First-principles data

AlBAsSb in R3m
functional: rev-vdW-DF2
cell volume per atom: 19.7 Å³/atom

TaBiPb2O6 in P4/mmm
functional: PBE
cell volume per atom: 15.7 Å³/atom

RuTi2 in Fm-3m
functional: PBE
cell volume per atom: 18.1 Å³/atom

VGeSi in I4mm
functional: r²SCAN
cell volume per atom: 13.5 Å³/atom

NbTiN2 in I4_1/amd
functional: MACE-MPA-0 (machine-learned potential)
cell volume per atom: 10.2 Å³/atom

B32 CdLi
functional: r²SCAN
cell volume per atom: 18.5 Å³/atom

GaIn2As3 in P6_3mc, (0001) in-plane biaxial strain of +0.5%
functional: PBE
cell volume per atom: 27.9 Å³/atom

Hf2ScLaO7 in C2, C2 ordered phase, 100% dissimilar pairs
functional: PBEsol
cell volume per atom: 15.5 Å³/atom

AlRuBi2O6 in C2/m, at 3 GPa
functional: PBEsol
cell volume per atom: 11.4 Å³/atom

Ti2N2O in Cmc2_1
functional: PBE
cell volume per atom: 16.7 Å³/atom

CuPt-ordered GaInSb2, at 1.5 GPa
functional: BLYP
cell volume per atom: 34.2 Å³/atom

hafnium oxide in Pca2_1
functional: PET-MAD-S 1.6 (machine-learned potential)
cell volume per atom: 11.1 Å³/atom
expt.: HfO2 (P21/c): volume 11.53 Å³/atom (diffraction)

Hf2CN in R-3m
functional: LDA
cell volume per atom: 11.6 Å³/atom

FeCo in P-6m2
functional: EAM (force field)
cell volume per atom: 11.3 Å³/atom
expt.: FeCo (Pm-3m): volume 11.66 Å³/atom (diffraction)

HfTiSi4 in F222
functional: MACE-MPA-0 (machine-learned potential)
cell volume per atom: 15.2 Å³/atom

Co9Mo in P-6m2, (0001) in-plane biaxial strain of +0.8%
functional: PBEsol
cell volume per atom: 11.1 Å³/atom